First-principles data

CdZnSe2 in P-4m2, start: r²SCAN
functional: G0W0 from r2SCAN
lowest direct r2SCAN+G0W0 bandgap: 2.16 eV
energy of the minimum direct gap above Eg in r²SCAN-based G₀W₀: 0.00 eV
lab value: CdZnSe2 (alloy, F-43m): band gap 2.1 eV (experimental value quoted from Adachi's 2009 compilation)

Lu2O2(O2) in C2/m, start: r²SCAN
functional: G0W0 from r2SCAN
lowest direct r2SCAN+G0W0 bandgap: 6.53 eV
energy of the minimum direct gap above Eg in r²SCAN-based G₀W₀: 0.10 eV

CsZr2Br9 in P2/c
functional: G0W0 from r2SCAN
lowest direct r2SCAN+G0W0 bandgap: 4.94 eV
energy of the minimum direct gap above Eg in r²SCAN-based G₀W₀: 0.09 eV

spinel lithium zinc chloride, start: r²SCAN
functional: G0W0 from r2SCAN
lowest direct r2SCAN+G0W0 bandgap: 7.43 eV
energy of the minimum direct gap above Eg in r²SCAN-based G₀W₀: 0.00 eV